Calculations on a Co₃PdGe₄(100) slab (C2/m) (5.8 Å thin film) with GGA-PBE yield a density of states within about 0.2 eV of the Fermi energy of 0.878 states/eV per atom.
With rVV10, we obtain for a freestanding sheet of SnSb₂Te₄ (R-3m) (thickness of 2 layers) an EA of 4.5 eV.
Calculations on Cs₂RbGa₉ (I-4m2) with GGA-PBEsol (remark: doubtful: the gap is so narrow that the bands may be crossed or inverted) yield a calculated band gap of 0.1 eV.
With GGA-PBEsol, we obtain for the (010) surface of WSiGe (Pmmn) (8.0 Å film) an average nearest-neighbor distance ⟨d_NN⟩ of 2.591 Å, a vertical distance between the film's topmost and bottommost nuclei of 6.914 Å and a minimum nearest-neighbour distance of 2.510 Å.
Calculations on an α′-Ag₃In(111) slab (12.2 Å thin film) with GGA-PBE yield a density of states within about 0.2 eV of the Fermi energy of 0.369 states/eV per atom.
Calculations on a Mg₂SnSiN₄(100) slab (I-4) (11.8 Å thin film) with vdW-DF-C09 (remark: doubtful: it includes the strain energy of another functional's geometry) yield a γ_surf of 3.0 J/m2.
With r²SCAN, we obtain for corundum-type Ti₂O₃ a cell volume per atom of 10 A^3/atom. Measurements on Ti2O3 (R-3c) find a volume of 10.44 Å³/atom (diffraction).
Calculations on a Ni₃Ga₄(001) slab (C2/m) (4.6 Å thin film) with GGA-PBEsol yield a γ_surf of 1.3 J/m2.
With optB88-vdW, we obtain for a Zr₂NbCN₂(010) slab (Imm2) (4.5 Å thin film) a calculated band gap of 0.0 eV.
With AM05, we obtain for Ta₂ZnSi (Pmmm) a density of states within about 0.4 eV of the Fermi energy of 0.426 states/eV per atom.
Calculations on a freestanding sheet of PdTa₂S₄Se₂ (C2/m) (thickness of 2 layers) with PBE+D3(BJ) yield a density of states within about 0.2 eV of the Fermi energy of 0.152 states/eV per atom.
Calculations on ZnTe (F-43m) with GGA-PBE yield a cell volume per atom of 30 A^3/atom. In the lab, it shows a volume of 28.08 Å³/atom (diffraction).
With PET-OMat-S (machine-learned potential), we obtain for AuCuSn₈ (C222) a bulk modulus B of 47 GPa.
Calculations on the (110) surface of Mg2Si (Fm-3m) (8.9 Å film) with PBE+D3(BJ) yield an ionization potential of 3.8 eV.
Calculations on a cubic AlN(110) slab (F-43m) (4.7 Å thin film) with MACE-MPA-0 (machine-learned potential) yield a γ_surf of 2.3 J/m2.
With GGA-PBEsol, we obtain for a B2 SiRu(110) slab (8.2 Å thin film) a calculated band gap of 0.0 eV. In experiments on bulk SiRu (P213), the band gap is 0.31 eV (activated resistivity).
With optB86b-vdW, we obtain for a GaN(10-10) slab (5.5 Å thin film) an EA of 4.1 eV. When it is measured, the electron affinity is 4.06 eV ((10-10) face, scanning tunnelling spectroscopy in vacuum).
With GGA-PBEsol, we obtain for the (010) surface of Co2AsSb (Cm) (5.5 Å film) a γ_surf of 1.5 J/m2.
Calculations on the (0001) surface of InGaO3 (R-3) (14.1 Å film) with GGA-PBEsol yield an ionization potential of 6.2 eV.
With GGA-PBEsol, we obtain for Sc₂AlGaO₆ (R3) (remark: doubtful) a reciprocal of the direction-averaged inverse hole effective mass of 2.007 mₑ.
Calculations on a sheet of AlOCl (Pmmn) (1 layer) with PBE+D3(BJ) yield an EA of 2.0 eV.
Calculations on a thin (001)-oriented layer of Ag (about 10 Å thick, with iron in place of the outermost silver) with GGA-PBE yield a density of states within about 0.2 eV of the Fermi energy of 1.175 states/eV per atom, a degree of spin polarisation around E_F of -75.39 % and a maximum local spin moment of 3.120 μB.
With GGA-PBE, we obtain for a Nb(110) slab (4.6 Å thin film) (remark: doubtful: it includes the strain energy of another functional's geometry) a γ_surf of 2.2 J/m2. Measurements on Nb (Im-3m) find a mean surface energy of 2.1 J/m² (high temperature, near melting point).
With EAM (force field), we obtain for a WMo₂(001) slab (Fmmm) (6.7 Å thin film) a γ_surf of 2.1 J/m2.